First-principles data

Compound & Symmetry & System & Functional & Theoretical band gap [eV] & measured \\
\hline
Ca2(CN2)Te & C2/m & - & DD-RSH-CAM with spin-orbit coupling & 3.55 & - \\
SrZn2As2 & P-3m1 & - & HSE06 & 1.19 & - \\
CsLuMo2O8 & Pccm & - & r²SCAN & 3.90 & - \\
tetragonal yttrium oxyfluoride & - & - & r²SCAN & 5.59 & YOF (R-3m): band gap 7.2 eV (powder) \\
Li2GaBSe4 & I-4 & - & HSE06 & 3.47 & - \\
LiTiReO6 & P312 & - & HSE06 & 3.42 & - \\
CsInH2 & Cmcm & - & evGW0 & 1.81 & - \\
Mg2AsN3 & Cmc21 & - & HSE06 & 4.16 & - \\
NiHfS2 & Pnma & - & r²SCAN & 0.16 & - \\
CaZrTeO6 & Pna2_1 & - & HSE06 & 4.83 & - \\
KLiPbO2 & C2/m & - & HSE06+D3 & 3.36 & - \\
TiNbInB2 & P3m1 & spin-restricted & GGA-PBE & 0.00 & - \\